DFT results

| crystal | symmetry | case | theory | remark | result | experiment |
|---|---|---|---|---|---|---|
| Fe2VO5 | C2/c | - | r²SCAN+U | - | E_f -2.0 eV/atom | - |
| LaSiI | P-3m1 | - | DFT (r2SCAN) | - | E_f -1.3 eV/atom | - |
| titanium niobium cadmium boride Ti2NbCdB4 | P-6m2, #187 | - | DFT (r2SCAN) | - | net magnetic moment μ 0.0 Bohr magnetons per atom | - |
| intermetallic LiBaBi | Pnma, #62 | temperature: 300 | Boltzmann equation in PET-MAD, on a structure that the potential relaxed and DFT didn't | - | mean lattice thermal conductivity κL at 300 K (BTE, machine learning potential) 2.10 W m⁻¹ K⁻¹; highest principal lattice thermal conductivity at 300 K from the Peierls–Boltzmann equation with a machine-learned force field 2.51 W m⁻¹ K⁻¹; lattice contribution to the thermal conductivity at 300 K, minimized over direction (Boltzmann equation, ML interatomic potential) 1.56 W m⁻¹ K⁻¹; lattice thermal conductivity anisotropy ratio κ_max/κ_min at 300 K (BTE, machine-learned potential) 1.61; isotopically pure mean κL at 300 K (MLIP, BTE) 2.11 W m⁻¹ K⁻¹; mean relative phonon linewidth at 300 K (BTE, machine-learning potential) 2.16 % | - |
| GeAs2Se4 | R-3m, #166 | - | r²SCAN+rVV10 | - | bulk modulus K 44 GPa | - |
| intermetallic Ra6Pt2TlBi | P-6, #174 | - | r²SCAN+rVV10 | - | net magnetic moment μ 0.0 Bohr magnetons per atom | - |
| potassium cadmium scandium telluride KCd6ScTe8 | P-3m1, #164 | - | r²SCAN+rVV10 | - | net magnetic moment μ 0.0 Bohr magnetons per atom | - |
| tantalum vanadium oxide TaVO4 | Cmmm, #65 | - | r²SCANh | - | E_f -3.0 eV/atom | - |
| SnS2 (tin disulfide) | R-3m, #166 | - | HSE06+D3 | - | E_f -0.5 eV/atom | SnS2 (P-3m1): formation enthalpy = -150 kJ/mol (298 K, thermochemical tables) |
| YTcRu | Imma | (001) surface | DFT (r2SCAN) | - | γ_surf 2.0 J/m2 | - |
| LiAgGaAlO4 | Pc, #7 | - | r²SCAN+rVV10 | - | E_f -2.1 eV/atom | - |
| WFeGe | F-43m | - | r²SCAN+rVV10 | - | mean atomic volume 14 Å^3/atom | - |
| BeGeN2 | Pna21 | - | DFT (r2SCAN) | - | mean atomic volume 9 Å^3/atom | - |
| intermetallic Zr3Nb2 | R-3m, #166 | - | DFT (r2SCAN) | - | calculated density 7.26 g/cc; energy above the convex hull of competing phases 91 meV/atom; cohesive energy of the solid 5.90 eV/atom; N(EF) 1.48 per eV per atom | - |
| thulium sulfide Tm19S24 | C2/m, #12 | - | DFT (r2SCAN) | - | elastic shear modulus 47 GPa; tensile modulus 116 GPa | - |
| yttrium nitride Y4N3 | R-3m, #166 | - | DFT (r2SCAN) | - | r2SCAN resistivity of a square wire of width 8 nm at 300 K, including any spin-orbit correction 42.9 uOhm cm; τ_Drude (300 K, r2SCAN, SOC-corrected where applicable) 20.2 fs; phonon contribution to the resistivity at 77 K from Ziman's formula with the r2SCAN functional and any spin-orbit coupling (SOC) correction 2.29 uOhm cm; r²SCAN intraband plasma frequency with spin-orbit coupling correction, if any 2.84 eV; temperature coefficient of the phonon-limited resistivity at 300 K (r2SCAN, with any spin-orbit correction) 0.436 % per K; resistivity anisotropy ρ_max/ρ_min 5.99 | - |
| barium scandium hafnium oxide Ba2ScHfO6 | Fm-3m, #225 | - | r²SCAN, from the Fermi surface | - | mean intraband plasma frequency 1.97 eV | - |
| intermetallic CuZn3Ga2 | P4/mmm, #123 | - | r²SCAN, from the Fermi surface | - | mean intraband plasma frequency 10.15 eV | - |
| Pt2Sn2TeS | P21, #4 | - | r²SCAN+rVV10 | - | net magnetic moment μ 0.0 Bohr magnetons per atom | - |
| Mo8O15N | P1, #1 | - | r²SCAN, from the optical spectrum | - | Drude plasma frequency 2.51 eV | - |
| Ca3SbO | Pm-3m | spin-orbit: if heavy | Eliashberg theory (on r²SCAN's linear response, with PBEsol's spin-orbit correction) | - | r2SCAN superconducting coherence length in the clean limit, including any spin-orbit correction 1842 nm; r2SCAN λ⟨ω²⟩ with spin-orbit correction where applied 196 meV² | - |
| TlGe2Te3 | Imm2, #44 | (031) surface plane | DFT (r2SCAN) | perhaps lowered by a distortion | γ_surf 0.2 J/m2 | - |
| cesium lead germanide Cs2PbGe | I41cd, #110 | - | r²SCAN+rVV10 | - | E_f -0.3 eV/atom | - |
| Y2ThSi12O4 | R-3m | - | DFT (r2SCAN) | - | E_f -1.4 eV/atom | - |